boron nitride, 2D slab, in-plane strain: +1.6%, biaxial | GGA-PBEsol | electron affinity (EA) 1.43 eV
ordered Ge0.5Si0.5O2 [No. 65], -2% biaxial strain parallel to (001) | PET-OMat-S (machine-learned potential) (remark: without LO-TO splitting) | ω_max(Γ) 876 cm^-1
ordered Ge0.5Si2.5N4 [No. 6] | GGA-PBEsol | unit-cell edge length a 7.700 Å | lattice constant b 2.948 Å | lattice constant c 7.729 Å | ρ 3.545 g/cm3 | mean NN distance 1.747 Å | lattice parameter β (conventional cell) 119.8 degrees
La5Si3 [No. 140] | GGA-PBEsol | unit-cell edge length a 7.928 Å | lattice constant c 13.57 Å | ρ 6.062 g/cm3 | mean NN distance 2.974 Å | minimum first-shell distance around La 3.081 Å | longest center-to-vertex distance in the La coordination polyhedron 3.542 Å [lab value: a = 7.976, c = 14.107 Å (diffraction), density = 5.828 g/cm³ (X-ray)]
cobalt metal [No. 225] | GGA-PBEsol | elastic tensor component C12 196.2 GPa | elastic tensor component C44 163.2 GPa | maximum site-projected spin moment 1.630 μB [lab value: C12 = 160 GPa (298 K), C44 = 92 GPa (298 K); Co (cubic close-packed (fcc), nanocrystalline, Fm-3m): ordered moment = 1.8 μB (film, 21.6 nm, for Co, 300 K, SQUID magnetometry)]
Cr4MoN5 [P-6m2] | PET-OMat-S (machine-learned potential) | lowest ω_opt(Γ) (< 0 if imaginary) 90.74 cm^-1
ordered Hf0.75Zr0.25O2 [No. 25], under an applied pressure of 2 GPa | MACE-MPA-0+D3(BJ) (machine-learned potential) (remark: without LO-TO splitting) | ω_max(Γ) 707 cm^-1
SnGe3O8 [Immm] | GGA-PBEsol | electron band mass 0.21 mₑ